MgC12, nanosheet by r²SCAN -> E_f 0.04 eV per atom
orthorhombic Ru3Ni (space group Pmm2) by MACE-MPA-0 (machine-learned potential) -> E_f 0.09 eV per atom
orthorhombic K2TlAs (space group Amm2) by SevenNet-0 (machine-learned potential) -> E_f -0.37 eV per atom
orthorhombic Cr3Ru (space group Cmcm) by GGA-PBEsol (remark: doubtful) -> E_f 0.11 eV per atom
HfWMn4 (space group F-43m), +4.5% uniaxial strain along [111], other dimensions held by GGA-PBEsol (remark: doubtful: the average over energy may be far from the value at the Fermi level itself, and can even change the other way) -> average DOS within approximately ±0.2 eV of the Fermi level 1.686 states/eV per atom
tetragonal Li2CN2 (space group I4/mmm) by optB88-vdW -> hole effective mass (harmonic mean over directions) 1.139 m0
orthorhombic Ge7C (space group Pmm2) by GFN1-xTB (tight binding) (remark: without LO-TO splitting) -> highest Γ-point phonon frequency 437 cm⁻¹
trigonal ZrTaGeSn (space group P3m1) by PET-MAD-S 1.6 (machine-learned potential) -> E_f -0.33 eV per atom
monoclinic Ba3Sc2Bi4 (space group C2/m) by WC (remark: doubtful: it includes the strain energy of another functional's geometry) -> E_f -0.87 eV per atom
NbS (space group P-6m2), +0.75% biaxial strain in the (0001) plane by r²SCAN -> average volume per atom 15.8 Å^3/atom; vs experiment: unstrained NbS (P-6m2): volume = 15.55 Å³/atom (diffraction)
trigonal ZrSeTe (space group P3m1), biaxial ε∥ = +1.2%, (0001) plane by r²SCAN+rVV10 -> out-of-plane strain normal to (0001) -0.682 %
C14H12N2S4 (space group P-1), at 2 GPa by GW (G₀W₀@HSE06) -> calculated energy gap 2.58 eV